1. HfCdF$_6$ in Fm$\bar{3}$m: HSE06 theoretical minimum vertical gap between the valence and conduction bands 8.44 eV, theoretical band gap with SOC 7.94 eV
2. GeI2Br2 in F-43m: HSE06 theoretical minimum vertical gap between the valence and conduction bands 1.88 eV, theoretical band gap with SOC 1.72 eV
3. orthorhombic PbSrO$_3$: HSE06 theoretical minimum vertical gap between the valence and conduction bands 1.41 eV, D$_{calc}$ 7.82 g/cm^3, E$_{compound}$ − E$_{competing}$ phases -8 meV atom⁻¹ [experiment: band gap = 1.76 eV (optical), density = 7.79 g/cm³ (orthorhombic distorted perovskite)]
4. InBe$_2$AgTe$_4$ in I$\bar{4}$2m: HSE06 theoretical minimum vertical gap between the valence and conduction bands 2.06 eV, D$_{calc}$ 5.61 g/cm^3, E$_{compound}$ − E$_{competing}$ phases 60 meV atom⁻¹